DFT results

1. WNi2Cu (P4/mmm, No. 123): DFT (LDA) bulk modulus 265 GPa
2. Au2SiSb5Se6 (P1, No. 1), close dopant pair: DFT-PBEsol shortest distance between the two Si atoms 3.530 Å
3. Ta3NbW2Ru2 (Pmm2), neutral Nb-on-W antisite, 32-atom cell, from the pure elements: DFT-PBEsol formation energy 0.09 eV
4. Cs5AgO2Te (P4/mmm, No. 123), neutral antisite Te on the Ag sublattice (Te(Ag)), supercell size: 36 atoms: DFT (r2SCAN) (remark: doubtful: the run may have ended in a false, metastable or unconverged electronic or spin state) computed widest gap near the Fermi level 1.428 eV, computed gap between filled and empty levels 0.000 eV
5. TiAl5 (Cmmm, No. 65), neutral missing Ti atom (v(Ti)), Al-rich limit, 36-atom supercell: hybrid DFT (HSE06) (remark: doubtful: it includes the strain energy of another functional's geometry) formation energy 0.01 eV
6. ZnFePO5 (P-1, No. 2), neutral antisite Fe on the Zn sublattice (Fe(Zn)), supercell size: 32 atoms: DFT (r2SCAN) net spin moment of the cell 4 μB, largest spin moment on one atom 3.938 μB
7. USbTe (P4/nmm, No. 129), (100) slab, d_slab = 4.2 Å: DFT-PBEsol mean distance to the nearest neighbour 2.991 Å, distance between the film's outermost nuclei 3.742 Å, shortest distance between two atoms 2.939 Å
8. Sr2MgIn2 (P4/mbm, No. 127), (100) slab, d_slab = 15.8 Å: hybrid DFT (HSE06) density of states within about 0.2 eV of the Fermi level 0.614 states/eV per atom
9. RuRh4Al5 (P4/mmm, No. 123): HSE12 density of states within about 0.2 eV of the Fermi level 0.146 states/eV per atom
10. TaNbSi2P2 (P4mm, No. 99), As-on-P substitution (As(P)) (next to 4 Nb, 4 P and 1 Ta), sublattice concentration 1/16: DFT-PBEsol substitution energy 0.41 eV
11. Heusler LiNi2Ge, Pt-on-Ni substitution (Pt(Ni)), sublattice concentration 1/16: BLYP density of states within about 0.4 eV of the Fermi level 0.569 states/eV per atom
12. Ca3SiO (Imma, No. 74): revPBE0 computed widest gap near the Fermi level 1.120 eV, computed gap between filled and empty levels 1.120 eV [experiment: band gap 0.87 eV (powder, diffuse reflectance)]